Calculated properties

## Li2HN (R3m, rhombohedral)
SevenNet-0 (machine-learned potential) results
average volume per atom: 8.6 Å3/atom

## antifluorite Li2S
PET-OMAD-S+D3(BJ) (machine-learned potential) results
average volume per atom: 14.2 Å3/atom
experimental value: volume 15.62 Å³/atom (diffraction)